We ran DFT (PBEsol) on Sc3InN4 (Pmmm) (+2.4% biaxial strain in the (010) plane, other dimensions held) and found that its calculated lowest direct bandgap is 0.627 eV.
We ran MS-B86bl on LiTiPtIn (F-43m) and found that its calculated lowest direct bandgap is 1.474 eV.
When trigonal silver fulminate (AgNCO) (at 8 GPa) is calculated with PBE0, the calculated lowest direct bandgap is 5.124 eV.
We ran HSE12 on AgCuZnSnSe4 (I-4) and found that its calculated lowest direct bandgap is 1.230 eV. In experiments on AgCuZnSnSe4 (alloy, I-4), the band gap is 1.12 eV (film).
We ran DFT (r2SCAN) on InAl2BN4 (P-42m, tetragonal) and found that its calculated lowest direct bandgap is 2.542 eV.
When YGaN2 (P-4m2, tetragonal) (-0.5% uniaxial strain along [100]) is calculated with hybrid DFT (HSE06), the calculated lowest direct bandgap is 2.910 eV.
We ran SCAN0 on Ga3AlAsSb3 (Pmm2, orthorhombic) and found that its calculated lowest direct bandgap is 1.621 eV.
When Al3B2N5 (R3m, rhombohedral) is calculated with hybrid DFT (HSE06), the calculated lowest direct bandgap is 5.347 eV.
When BSH (P2_1/m, monoclinic) (on the lattice of BSF) is calculated with rVV10, the calculated lowest direct bandgap is 3.280 eV.
We ran hybrid DFT (HSE06) on MgCd3Hg2Te6 (P3m1, trigonal) and found that its calculated lowest direct bandgap is 0.837 eV.
We ran r2SCAN-L on HfTi3Si2C6 (P3m1, trigonal) (+0.75% biaxial strain in the (0001) plane) and found that its calculated lowest direct bandgap is 1.040 eV.
When Al2O3 (Cmc2_1, orthorhombic) (+3% biaxial strain in the (001) plane, other dimensions held) is calculated with DFT-LDA, the calculated lowest direct bandgap is 3.820 eV. In experiments on unstrained Al2O3 (α, R-3c), the band gap is 8.8 eV (direct).
We ran hybrid DFT (HSE06) on SrIr2P2 (P3221) and found that its calculated lowest direct bandgap is 0.679 eV.
When ordered Al2Se1.5S1.5 (Cm, monoclinic) (+1% uniaxial strain along [001]) is calculated with GW (G0W0@r2SCAN), the calculated lowest direct bandgap is 2.831 eV.
When Mg2Sc2S2Se3 (P-3m1) (on the lattice of Mg2Ga2S2Se3) is calculated with DD-RSH-CAM, the calculated lowest direct bandgap is 2.850 eV.
We ran M08-SO on CdGa4As4Se (R3m, rhombohedral) and found that its calculated lowest direct bandgap is 2.651 eV.
When Cs2SbOF5 (I4mm, tetragonal) is calculated with GW (G0W0@r2SCAN), the calculated lowest direct bandgap is 6.896 eV.
We ran r2SCAN+rVV10 on 2H-WS2 (+3% uniaxial strain along [11-20]) and found that its calculated lowest direct bandgap is 1.730 eV. When unstrained WS2 (P63/mmc) is measured, the smallest direct gap is 1.97 eV (spectroscopic ellipsometry).
We ran DFT (r2SCAN) on B3P2Sb (P3m1) (+1.5% biaxial strain in the (0001) plane, other dimensions held) and found that its calculated lowest direct bandgap is 1.568 eV.
We ran hybrid DFT (HSE06) on Sr2AuBiO6 (C2/m) (+1.6% biaxial strain in the (010) plane, other dimensions held) and found that its calculated lowest direct bandgap is 2.950 eV.
We ran M05-2X on ZnCdHg2SeTe3 (Pmm2, orthorhombic) and found that its calculated lowest direct bandgap is 3.027 eV.
When TeSe2 (C2) (at 2 GPa) is calculated with optB88-vdW, the calculated lowest direct bandgap is 0.176 eV.
When chalcopyrite AgGaS2 (I-42d) (-1.5% biaxial strain in the (001) plane) is calculated with DFT (PBEsol), the calculated lowest direct bandgap is 0.938 eV. As measured, unstrained AgGaS2 (I-42d) has a band gap of 2.73 eV.
We ran PBE0 on RbKNaSb (F-43m, cubic) and found that its calculated lowest direct bandgap is 1.904 eV.
When tetragonal GeS2 (I-42d) is calculated with GAM, the calculated lowest direct bandgap is 2.992 eV.
We ran DD-RSH-CAM on ordered Mg0.75Zn0.25O (Pmmm, orthorhombic) (-3% uniaxial strain along [010]) and found that its calculated lowest direct bandgap is 7.226 eV.
When Rb2NaLiTe2 (P-4m2, tetragonal) is calculated with DFT (r2SCAN), the calculated lowest direct bandgap is 2.743 eV.
We ran DFT-LDA on ordered Sn0.1Ge0.3Si0.6 (I-4m2, tetragonal) and found that its calculated lowest direct bandgap is 0.253 eV.
When HfPtSi (F-43m, cubic) (at 5 GPa) is calculated with DFT (PBEsol), the calculated lowest direct bandgap is 2.162 eV.
When ordered Hf0.5Zr0.5S2 (C2/m, monoclinic) (-3% uniaxial strain along [010]) is calculated with HSE12s, the calculated lowest direct bandgap is 1.516 eV.
We ran DFT-LDA on YHBrI (P6_3mc, hexagonal) (at 1 GPa) and found that its calculated lowest direct bandgap is 3.095 eV.
When Pb3Si5 (I-42m, tetragonal) (on the lattice of Sn3Si5) is calculated with HSE12, the calculated lowest direct bandgap is 0.917 eV.